{"compound": "AuAg6", "space_group": "R-3, #148", "system": "(11-20) surface plane, 3.8 Å film", "method": "EAM (force field)", "γ_surf [J m-2]": 1.17}
{"compound": "Y2ScInN4", "space_group": "I4/mmm", "method": "PBE", "formation enthalpy [eV atom⁻¹]": -1.18}
{"compound": "InScO3", "space_group": "R32, #155", "system": "neutral Sc_In, 40-atom cell", "method": "PBE", "mean outward NN displacement Δr around the defect [angstrom]": -0.055, "maximum change in position of a host atom [angstrom]": 0.074}
{"compound": "Hg2SeTe", "space_group": "P3m1, #156", "system": "(11-20) surface plane, 4.4 Å film", "method": "HSEsol", "calculated direct gap Eg,dir [eV]": 2.266}
{"compound": "ZnPS3", "space_group": "C2/m, #12", "system": "Se_S (site 1 of 2), 1 in 18", "method": "HSEsol", "calculated max. energy gap near EF [eV]": 2.922, "calculated HOMO-LUMO gap [eV]": 2.922, "lab value": "undoped ZnPS3 (C2/m): band gap = 3.5 eV"}
{"compound": "NaCrSe2", "system": "(11-20) surface slab, about 8 Å thick (on the ordered crystal's own axes), with Cu for the outermost Na", "method": "HSE06", "maximum atom-resolved spin moment [Bohr magnetons]": 3.290}
{"compound": "NbOBrI", "space_group": "C2, #5", "system": "free-standing 2D crystal, 2 layers", "method": "HSE06", "calculated direct gap Eg,dir [eV]": 1.826}
{"compound": "PbSb2Te4", "system": "free-standing 2D crystal", "method": "LAK", "IP [eV]": 5.09}
{"compound": "cubic perovskite strontium titanate", "system": "neutral V_O, 35-atom cell, from the pure elements", "method": "MACE-MPA-0+D3(BJ) (machine-learned potential)", "ΔEf [eV]": 5.00}
{"compound": "zinc selenide (ZnSe)", "space_group": "P6422, #181", "system": "neutral H_i, 24-atom cell, Zn-rich", "method": "LDA", "remark": "doubtful", "ΔEf [eV]": 1.65}
{"compound": "Ba2TiPbO6", "space_group": "Fm-3m", "system": "Rb substituting for Ba, 1 in 6", "method": "PBEsol", "lattice parameter a [angstrom]": 8.263, "mean dopant–neighbour distance over the 12 closest atoms [angstrom]": 2.970, "ΔV_atom/V_atom [%]": 0.248}
{"compound": "GeSiCSn", "space_group": "P3m1, #156", "system": "neutral V_Si (next to 1 C), 32-atom cell, from the pure elements", "method": "r²SCAN+D3(BJ)", "remark": "doubtful: it includes the strain energy of another functional's geometry", "ΔEf [eV]": 2.99}
{"compound": "Sn7Si", "space_group": "P-43m, #215", "method": "PET-OMat-S (machine-learned potential)", "mixing energy relative to Si and Sn in the Fd-3m structure [meV atom⁻¹]": 65.72}
{"compound": "tantalum pentoxide (Ta2O5)", "space_group": "Pbam, #55", "method": "r2SCAN", "average volume per atom [Å³ per atom]": 17.3, "lab value": "Ta2O5 (Pmmm): volume = 12.73 Å³/atom (diffraction)"}
{"compound": "WC-type tungsten mononitride", "system": "(11-20) surface plane, 8.5 Å film", "method": "PBEsol", "γ_surf [J m-2]": 2.02}
{"compound": "B2NP", "space_group": "R3m, #160", "system": "(11-20) surface plane, 5.8 Å film", "method": "PBEsol", "IP [eV]": 5.38}
{"compound": "WSSe", "space_group": "Cm, #8", "system": "free-standing 2D crystal, 2 layers", "method": "PBE+D3(BJ)", "remark": "doubtful", "IP [eV]": 5.09}
{"compound": "HZO (HfZrO4)", "space_group": "Pmmn, #59", "system": "(100) surface plane, 5.4 Å film", "method": "rev-vdW-DF2", "IP [eV]": 4.96}
{"compound": "calcite-type nickel carbonate", "system": "Cr_Ni, 1 in 8", "method": "HSEsol", "calculated max. energy gap near EF [eV]": 1.748, "calculated HOMO-LUMO gap [eV]": 1.602, "total magnetization of the cell [Bohr magnetons]": 2, "maximum atom-resolved spin moment [Bohr magnetons]": 3.628}
{"compound": "NiSnO2Cl2", "space_group": "Pmm2, #25", "method": "rev-vdW-DF2", "net spin moment [μB/atom]": 0.33}
{"compound": "Th3Ge2", "space_group": "P4/mbm, #127", "system": "(101) surface plane, 7.3 Å film", "method": "r2SCAN", "density of states within about 0.2 eV of the Fermi energy [states/eV per atom]": 0.839}
{"compound": "LuScO2Br2", "space_group": "P4mm", "system": "sheet, 1 layer", "method": "PBE+D3(BJ)", "energy of cleavage [J m-2]": 0.31}
{"compound": "CsRbO", "space_group": "I-4m2, #119", "system": "under -0.5% of biaxial strain in the (001) plane", "method": "PBEsol", "lattice parameter a [angstrom]": 4.850, "c lattice constant [angstrom]": 6.875}
{"compound": "hcp rhodium", "method": "PBE", "lattice parameter a [angstrom]": 2.727, "c lattice constant [angstrom]": 4.386, "ρ [g/cm3]": 12.10, "mean nearest-neighbour (NN) spacing [angstrom]": 2.700, "shortest interatomic contact [angstrom]": 2.700, "lab value": "Rh (Fm-3m): density = 12.42 g/cm³ (293 K, X-ray)"}